Simulation summary

SnCdAg2Se3S (Pc, monoclinic), temperature: 300 by Boltzmann equation in r2SCAN+rVV10 => average frequency-normalised phonon broadening at 300 K from r2SCAN including dispersion interactions 9.5 %
corundum-type Mg4Ta2O9 (P-3c1), temperature: 300 by Boltzmann equation in the hybrid HSE06 => orientationally averaged κ_ph at T = 300 K from the BTE with HSE06 force constants 7.22 W m-1 K-1, LTC in the most thermally resistive direction at 300 K from the phonon Boltzmann equation at the HSE06 level 6.86 W m-1 K-1, κ_L,max/κ_L,min at 300 K (HSE06, BTE) 1.16, HSE06-BTE average phonon linewidth normalized by frequency at 300 K 1.73 %, relative coherence contribution to the lattice thermal conductivity at 300 K (BTE, HSE06) 7.64 %
Bi4Si3O12 (I-43d), (100) surface by DFT (r2SCAN) => E_surf 1.0 J/m²
PtMo5Ta6 (Immm, orthorhombic) by DFT (r2SCAN) => bulk modulus B_0 245 GPa
Fe6BP (P21/m, monoclinic) by DFT (r2SCAN) => modulus of elasticity in shear 77 GPa, Young's modulus of elasticity 202 GPa
In3Rh4Sc (I4/mmm, tetragonal) by r2SCAN+rVV10 => theoretical bandgap energy 0.0 eV
GaRhTa (P63/mmc, hexagonal) by r2SCAN+rVV10 => formation enthalpy -0.6 eV atom⁻¹
AgCuAl2Se4 (I-4) by hybrid DFT (HSE06) => theoretical bandgap energy 2.2 eV
Bi2FeLu6 (P-62m, hexagonal), (21-30) surface by r2SCAN+rVV10 => E_surf 1.2 J/m²
Zr4HfO (C2/c, monoclinic), (301) surface by DFT (r2SCAN) => WF 3.1 eV
GaFe5Ge2 (Cmcm, orthorhombic) by DFT (r2SCAN) (remark: the magnetic order is undecided) => largest local moment 2.92 μB, magnetization 0.89 T, absolute spin polarisation at the Fermi level 45 %, min(E_non-FM) − E_FM -18 meV per magnetic atom
SnTl2Sb2S6 (P-3, trigonal) by r2SCAN+rVV10 => cell volume per atom 27 Å³/atom
baddeleyite-type HfO2 by DFT (r2SCAN) => calculated density 10.10 g/cm³, energy relative to competing phases -389 meV per atom, cohesive energy of the solid 7.82 eV atom⁻¹; vs experiment: density 10.108 g/cm³ (monoclinic, baddeleyite type, 298 K, X-ray density), cohesive energy 7.6959 eV per atom (monoclinic, 0 K)
chalcopyrite-type ZnGeP2 by a model fitted to full electron-phonon transport (PBEsol, on bands fitted to HSE06's, with spin-orbit coupling) => n-type PF_max (averaged over directions, model fitted to full electron-phonon matrix elements) 32 μW/(cm K²)
melilite-type ZnSr2Si2O7 by r2SCAN0 => static ε_r 8; vs experiment: static permittivity 8.4 (polycrystal, microwave measurement)
Bi2SnPt3 (Cmcm, orthorhombic) by DFT (r2SCAN) => net spin moment 0.0 Bohr magnetons per atom
Sn2La2O7 (P-1, triclinic) by DFT (r2SCAN) => formation enthalpy -2.6 eV atom⁻¹; vs experiment: Sn2La2O7 (Fd-3m): formation enthalpy -2.912 eV/atom (drop solution calorimetry with the oxides' enthalpies)
In2K2Te3 (C2/m, monoclinic), (131) surface by r2SCAN+rVV10 => E_surf 0.3 J/m²
ordered Ga0.8Al0.2Sb (Imm2, orthorhombic) by Boltzmann equation in r2SCAN+rVV10 => off-diagonal share of the lattice thermal conductivity at 300 K from r2SCAN Boltzmann transport 0.62 %, ratio of largest to smallest principal lattice thermal conductivity at 300 K from the phonon Boltzmann equation at the r²SCAN level 1.24, r2SCAN BTE phonon thermal conductivity κ_ph in the direction of poorest heat conduction at 300 K 28.55 W m-1 K-1, mean relative phonon linewidth at 300 K (BTE, r2SCAN) 0.48 %, average lattice thermal conductivity at 300 K (r2SCAN+rVV10) 32.1 W m-1 K-1
Bi3VO7 (P-1), (010) surface by r2SCAN+rVV10 => E_surf 0.5 J/m²
HgRh4Y3 (R-3m, rhombohedral) by Meep, on r2SCAN => photomask dense-line image contrast 93.5 %, mask's best-focus shift between two pitches 8.6 nm
barite (BaSO4) by DFT (r2SCAN) (remark: with a line 98% as strong at 1170 cm⁻¹) => frequency of the strongest IR mode between 770 and 1250 cm⁻¹ 1064 cm⁻¹
Ag2Ba3S4 (C2/m, monoclinic) by full matrix elements in PBEsol, on HSE06's bands => mobility of electrons from a full-matrix-element calculation 72 cm²/Vs, mobility of holes computed using the full matrix elements 8 cm²/Vs
murdochite-type MnMg6O8, temperature: 300, mass of: Mn, mass: 24.3 by Boltzmann equation in r2SCAN+U, with Mn's mass set to 24.3 (remark: without scattering by spins) => b-axis κ_L at 300 K (r2SCAN+U, phonon BTE, one element's mass altered) 17.31 W m-1 K-1, r²SCAN+U Boltzmann transport lattice thermal conductivity κ_lat along c at 300 K with one element assigned a different mass 17.31 W m-1 K-1
IrCa3N3 (Cmcm, orthorhombic) by DFT (r2SCAN) => modulus of elasticity in shear 57 GPa, Young's modulus of elasticity 143 GPa
NbSe3 (P21/m, monoclinic) by r2SCAN+rVV10 => cell volume per atom 22 Å³/atom; vs experiment: volume 21.30 Å³/atom (diffraction)
VCa3O6 (Cmc21, orthorhombic) by derived from displacements and Berry phases for the dielectric response (r2SCAN) => average polar-mode frequency ⟨ω⟩ 203 cm⁻¹
Y4CN (Imma), (211) surface by DFT (r2SCAN) => E_surf 1.2 J/m²
SnIn5Sb3Te (P1, triclinic) by DFT (r2SCAN) => Λ at κ_cum/κ_L = 0.5 (r2SCAN phonon BTE, 300 K) 155.8 nm, Γ_4ph/Γ_total of heat-carrying phonons at 300 K (r2SCAN, BTE) 16.4 %
SrSeO4 (I41/a) by DFT (r2SCAN) => net spin moment 0.0 Bohr magnetons per atom
Hf4ScN4 (I4/m, tetragonal) by Eliashberg theory (on r2SCAN's linear response, with PBEsol's spin-orbit correction) => clean-limit coherence length 57 nm, r2SCAN λ⟨ω²⟩ with spin-orbit correction where applied 1137 meV², Allen-Dynes logarithmic average frequency ω_ln (r2SCAN, any SOC correction included) 29.1 meV
Cu2MgSiSe2S2 (C2) by r2SCANh => high-frequency dielectric constant 6.04, lowest optical phonon frequency ω_opt(Γ) 65 cm⁻¹, highest Γ-point phonon frequency including LO–TO splitting 506 cm⁻¹